{"compound": "CuPt-ordered GaAs₀.₅P₀.₅", "experiment": "GaAs0.5P0.5 (alloy, F-43m): band gap = 2.0 eV (300 K)", "method": "DD-r2SCANH with spin-orbit coupling", "calculated band gap [eV]": 1.84}